Computed values

Q: What does r²SCAN give for LaTiO2N [P1]?
A: The cell volume per atom is 12.3 Å³ per atom.

Task: estimate the r²SCAN+U result for TlW2MoO8 [P-3m1].
Answer: cell volume per atom 18.2 Å³ per atom

Q: What does r²SCAN give for Sc2ZrCo2 [P4/mbm]?
A: The cell volume per atom is 18.0 Å³ per atom.

Q: What does r²SCAN+rVV10 give for CsRb2InP2 [Ibam]?
A: The cell volume per atom is 35.3 Å³ per atom.

Task: estimate the r²SCAN+rVV10 result for Mg4GeSe6 [Cc].
Answer: cell volume per atom 25.1 Å³ per atom

As measured, C18H10Cl2N4O4 (P-1) has a volume of 10.95 Å³/atom (293 K, diffraction).
Q: What does r²SCAN+rVV10 give for C18H10Cl2N4O4 [P-1]?
A: The cell volume per atom is 10.3 Å³ per atom.

Q: What does r²SCAN give for LiSmW2O8 [P-1]?
A: The cell volume per atom is 12.7 Å³ per atom.

Task: estimate the r²SCAN result for EuTiSbO6 [P312].
Answer: cell volume per atom 12.9 Å³ per atom

Measurements on Mg2Hg (Pnma) find a volume of 21.05 Å³/atom (diffraction).
Task: estimate the r²SCAN result for Mg2Hg [Pnma].
Answer: cell volume per atom 20.9 Å³ per atom

Task: estimate the r²SCAN result for Sr2MnCu3Ge4 [P-4m2].
Answer: cell volume per atom 18.9 Å³ per atom

Task: estimate the r²SCAN result for RbLaP4O12 [P21].
Answer: cell volume per atom 14.4 Å³ per atom

Q: What does r²SCAN give for phase Egg (AlSiO3(OH))?
A: The cell volume per atom is 7.7 Å³ per atom.

Q: What does r²SCAN give for Mg5AgIn4 [P4/mmm]?
A: The cell volume per atom is 21.8 Å³ per atom.

Q: What does r²SCAN give for V2RuIr [Cmcm]?
A: The cell volume per atom is 13.6 Å³ per atom.

Task: estimate the r²SCAN result for ZrSb(PO4)3 [R3c].
Answer: cell volume per atom 14.4 Å³ per atom

When KB3H8 (Cmcm) is measured, the volume is 10.25 Å³/atom (298 K, diffraction).
Task: estimate the r²SCAN result for KB3H8 [Cmcm].
Answer: cell volume per atom 9.7 Å³ per atom

Q: What does r²SCAN give for Ba6Zn2Ga [Immm]?
A: The cell volume per atom is 43.5 Å³ per atom.

Q: What does r²SCAN give for Ti3CSb [Cmcm]?
A: The cell volume per atom is 15.3 Å³ per atom.

Task: estimate the r²SCAN+rVV10 result for Ag4Br5F2 [C2/m].
Answer: cell volume per atom 23.1 Å³ per atom

Q: What does r²SCAN+rVV10 give for Y4SnSbTe2 [P2/m]?
A: The cell volume per atom is 29.6 Å³ per atom.

Task: estimate the r²SCAN result for LaAlSn [P-6m2].
Answer: cell volume per atom 26.8 Å³ per atom

Task: estimate the r²SCAN result for LaScAu4Al2 [R-3m].
Answer: cell volume per atom 20.1 Å³ per atom

Task: estimate the r²SCAN+rVV10 result for La6GeS5 [C2/m].
Answer: cell volume per atom 26.2 Å³ per atom

Q: What does r²SCAN+rVV10 give for La3Y3ScSe8 [R-3m]?
A: The cell volume per atom is 26.8 Å³ per atom.